First-principles data

1. Ca2In3MnS8 in R-3m: PBEsol R(589 nm) 24.12 %, real part of the complex refractive index at 589 nm 2.813, extinction coefficient k at 589 nm 0.540, real part of the complex refractive index at 193 nm 1.748, extinction coefficient k at 193 nm 1.923
2. Cu2ZnGeSTe3 in Amm2, pressurized to 1.5 GPa: PBEsol calculated band gap E_g 0.00 eV
3. Lu3Si in Pm-3m: PBEsol volume 22.0 A^3/atom
4. BaRh3Zn2 in P6/mmm, (0001) biaxial strain, ε_∥ = -3.6%, ε_⊥ = 0: PBEsol (remark: doubtful: the average over energy may be far from the value at the Fermi level itself, and can even change the other way) density of states within about 0.2 eV of the Fermi energy 1.053 states/eV per atom
5. RbTe in P-62m, pressurized to 2 GPa: HSE06 electron effective mass m* 0.19 m_e
6. Cu2ZnGeTe4 in Ama2: r2SCAN largest Zn–ligand distance in the first coordination shell 2.661 Å
7. BiCN2F in Cmcm: PBEsol calculated band gap E_g 1.50 eV
8. NaAuO2 in Cmcm, +3% uniaxial strain along [010], other dimensions held: PBEsol uniaxial tensile stress (negative in compression) 3.271 GPa
9. HgMoF6 in R-3: PBEsol calculated band gap E_g 0.71 eV
10. Hf3ZrS8 in R-3m, +3.6% uniaxial strain along [1-100], other dimensions held: SCAN0 (remark: doubtful: the step to a band edge, which was taken from another method's bands, may not hold here) calculated band gap E_g 2.78 eV
11. monoclinic Ba2BiTaO6, uniaxial strain ε = -4.5% along [010]: r2SCAN calculated band gap E_g 2.51 eV; vs measured: Ba2BiTaO6 (R-3): band gap 3.2 eV (film, 40 nm, optical absorption)
12. C3ClBrTe3 in P21/c, pressurized to 4 GPa: HSE06+D3 lattice parameter a 3.922 Å, cell parameter along the b axis 12.42 Å, length of lattice vector c 14.81 Å, D_calc 4.990 g/cm³, ⟨d_NN⟩ 1.793 Å, mean radius of the first coordination shell around the chlorine site 1.683 Å
13. MnCu14Al in P4/mmm: r2SCAN polycrystalline shear wave velocity 2.595 km/s, Debye temperature derived from elastic moduli 380.3 K
14. Cl in Cmce, at 3 GPa: HSE06+D3 volume 23.7 A^3/atom; vs measured: Cl (Cmce) at ambient pressure: volume 28.86 Å³/atom (113 K, diffraction)
15. HfZrSnO6 in P3m1: r2SCAN formation energy from the elements -3.07 eV per atom
16. SrBiCuS2Se in Cmcm: PET-OMat-S (machine-learned potential) volume 24.4 A^3/atom
17. W2AlInO8 in Cm: r2SCAN formation energy from the elements -2.39 eV per atom
18. NpNi2Ge2 in I4/mmm: HSE06 (remark: not the ground state) net spin moment 0.73 μ_B/atom
19. Ta3Ru4Cu in Pmmm, uniaxial strain ε = -2% along [001]: MACE-MPA-0 (machine-learned potential) volume 15.1 A^3/atom
20. BaCaPb in Pnma, -1.5% biaxial strain in the (100) plane: PBEsol volume 36.8 A^3/atom
21. Cu4Al2InBS8 in C2, under biaxial strain of -1% in the (001) plane: DD-r2SCANH calculated band gap E_g 2.72 eV
22. Co4Pd5PtNi2 in P1, P1 order with 40% unlike pairs: r2SCAN volume 13.2 A^3/atom
23. Ta4VWMn2 in P4/mmm, under biaxial strain of +1% in the (001) plane: PBEsol volume 15.2 A^3/atom
24. ordered Sn0.5Ge0.5O2 in Cmmm: HSE06@PBE calculated band gap E_g 2.86 eV
25. Zr2GeBiTe2 in P-4m2: MS-PBEl (remark: doubtful: it includes the strain energy of another functional's geometry) formation energy from the elements -0.68 eV per atom
26. C18H10Cl2O2S2 in P-1, pressurized to 4 GPa: DD-RSH-CAM calculated band gap E_g 2.61 eV; vs measured: C18H10Cl2O2S2 (P-1) at ambient pressure: optical gap 2.08 eV (295 K, optical spectroscopy)
27. NaAg2AlH6 in Fm-3m: r2SCAN electron effective mass m* 0.51 m_e
28. VCu5 in Cmmm, with the lattice vectors of VIr5: r2SCAN net spin moment 0.49 μ_B/atom
29. MnCuCoAl in F-43m: OFR2 formation energy from the elements -0.22 eV per atom
30. Cu3LaAs2 in P-3m1: PBEsol min. optical phonon freq. at Γ (imag. as negative) 80.06 cm^-1, R(589 nm) 51.15 %, real part of the complex refractive index at 589 nm 3.722, extinction coefficient k at 589 nm 2.860, real part of the complex refractive index at 193 nm 1.891, extinction coefficient k at 193 nm 2.100
31. Zn6SSe2Te3 in Aem2: M06-SX calculated band gap E_g 1.98 eV
32. Fe3Ge in Pm-3m, under biaxial strain of +3% in the (001) plane: TPSS density of states within about 0.2 eV of the Fermi energy 0.745 states/eV per atom, average Fermi velocity 2.889 10⁵ m/s, near-E_F spin polarization -21.41 %, largest on-site spin moment 2.380 Bohr magnetons; vs measured: unstrained Fe3Ge (Pm-3m): ordered moment 2.2 μB (for Fe, by magnetisation measurements)